Experiment gives unstrained Sr2Cu3O4Br2 (I4/mmm) a volume of 18.22 Å³/atom (diffraction).
Q: What does DFT-PBEsol give for Sr2Cu3O4Br2 (I4/mmm, No. 139) (+1% uniaxial strain along [001])?
A: The volume per atom is 18 A^3/atom.

Measurements on SiO2 (amorphous) find an electronic permittivity of 2.098 (extrapolated from visible refractive index, refractive index dispersion).
Task: estimate the DFT-PBEsol result for SiO2 (I4_1/amd, No. 141).
Answer: lowest optical-branch frequency at the BZ center (negative for an imaginary mode) 337.2 cm^-1 and direction-averaged optical dielectric constant 3.256

Q: What does PET-OMat-S (machine-learned potential) give for SnSiO4 (C222_1, No. 20)?
A: The bulk elastic modulus is 13 GPa.

Task: estimate the PET-OMat-S (machine-learned potential) result for RuCoNi2Si8 (P2/m) (+2.4% biaxial strain in the (001) plane).
Answer: strain energy per atom 10.89 meV per atom and average in-plane stress (σ_xx + σ_yy)/2 (tensile > 0) 5.295 GPa

Task: estimate the DFT-PBE result for GaAl3O6 (Cm, No. 8).
Answer: harmonic average of the effective mass of holes over crystal directions 3.958 m_0

Task: estimate the DFT-PBEsol result for Mg2SSe (P-4m2, No. 115) (-1% biaxial strain in the (001) plane).
Answer: volume per atom 24 A^3/atom

Q: What does DFT (r2SCAN) give for Hf2W2AlC3 (P-3m1, No. 164) (+3% biaxial strain in the (0001) plane) (remark: doubtful)?
A: The strain energy per atom is 32.35 meV per atom.

Q: What does MACE-MPA-0 (machine-learned potential) give for PdCoGe2 (Pmn2_1, No. 31)?
A: The Voigt–Reuss–Hill shear modulus is 52.39 GPa and the Young's modulus (Voigt–Reuss–Hill average) is 138.8 GPa.

Q: What does GLLB-SC give for Sr2HfZrN4 (C2/m, No. 12) (+4.5% uniaxial strain along [100], other dimensions held)?
A: The calculated energy band gap is 1.6 eV.

Q: What does DFT (r2SCAN) give for Ti4Cr2CN (P-3m1, No. 164)?
A: The total magnetic moment per atom is 0.6 μB/atom.

Q: What does DFT-PBEsol give for CsPbCl3 (R3m, No. 160) (remark: doubtful)?
A: The direction-averaged optical dielectric constant is 4.246 and the polarization-averaged long-wavelength refractive index is 2.061.

Task: estimate the DFT-PBE result for MnFeCo3Pt3 (R-3m) (remark: doubtful: it includes the strain energy of another functional's geometry).
Answer: E_f -0.1 eV per atom